Calculated properties

HISS predicts that rhombohedral Al5 As4 Bi3 In2 [R3m] ([1-100] axis strained uniaxially by -0.8%) has a volume of 27.6 Å³/atom.
r²SCAN+rVV10 predicts that stannite Cu2CdGeTe4 (at 1 gigapascals) has a volume of 27.7 Å³/atom.
DFT-HSE06 gives tetragonal Al1 Ti1 Y1 [P4/nmm] a volume of 22.7 Å³/atom.
DFT-PBEsol gives rhombohedral Cd3 Mg2 Se5 [R3m] a volume of 27.3 Å³/atom.
DFT-PBEsol predicts that tetragonal Au2 Cu1 Sb1 Se4 [I-42m] (at 1.5 gigapascals) has a volume of 24.4 Å³/atom.
r²SCAN+rVV10 predicts that NiCu2Pt [P4/mmm] has a volume of 12.1 Å³/atom.
DFT-r2SCAN predicts that triclinic Al1 Hg2 I4 In1 [P1] has a volume of 40.4 Å³/atom.
PET-OMat-S (machine-learned potential) predicts that hexagonal Pt1 Ru1 [P-6m2] has a volume of 14.7 Å³/atom.
DFT-r2SCAN predicts that LaCN2Br [P21/m] has a volume of 17.0 Å³/atom.
SCAN gives Ca2CuGa [Fm-3m] a volume of 23.0 Å³/atom.
HSEsol gives tetragonal In4 K1 [I4/mmm] a volume of 28.8 Å³/atom.
DFT-HSE06 predicts that KMgZnBO3Br2 [R3] has a volume of 23.2 Å³/atom.
r²SCAN+SOC predicts that tetragonal Cu1 Hf1 Si2 [P4/nmm] has a volume of 15.0 Å³/atom.
DFT-r2SCAN predicts that SnO2 [C2/m] has a volume of 14.0 Å³/atom. In the lab, SnO2 (P42/mnm) shows a volume of 11.92 Å³/atom (diffraction).
BLYP predicts that HfTi2N [Cmmm] has a volume of 15.4 Å³/atom.
rev-vdW-DF2 gives tetragonal S4 Sc2 Sr1 [I422] a volume of 25.6 Å³/atom. Experimentally, S4 Sc2 Sr1 (Pnma) has a volume of 21.44 Å³/atom (diffraction).